First-principles data

K2TlAsI6 (R3)
functional: r2SCAN+D4
cell volume per atom: 43 Å^3/atom

Sr$_{2}$YScPt$_{4}$Zn$_{2}$ (C222, no. 21)
functional: MS0
cell volume per atom: 22 Å^3/atom

Na$_{2}$HgS$_{2}$ (I4/mmm, no. 139)
functional: N12
cell volume per atom: 26 Å^3/atom

MgScCu$_{3}$Ag (R3m, no. 160)
functional: PBEsol
cell volume per atom: 15 Å^3/atom

B3P2Sb (Imm2), at 6 GPa
functional: r2SCAN
cell volume per atom: 13 Å^3/atom

strontium orthogermanate (Ama2, no. 40)
functional: rigid-ion Morse (force field)
cell volume per atom: 16 Å^3/atom

chalcopyrite-type zinc tin antimonide, -2% uniaxial strain parallel to [110]
functional: r2SCAN
cell volume per atom: 31 Å^3/atom

fluorite-type platinum dialuminide
functional: LAK
cell volume per atom: 17 Å^3/atom
experiment: volume = 17.20 Å³/atom (diffraction)